First-principles data

compound & space group & method & volume [Å³/atom] & lab value \\
\hline
Ti7Ru & I4/mmm & r2SCAN+SOC & 16.4 & - \\
NbPt3 & Pmmn & PBEsol & 15.4 & NbPt3 (P21/m): volume 15.35 Å³/atom (diffraction) \\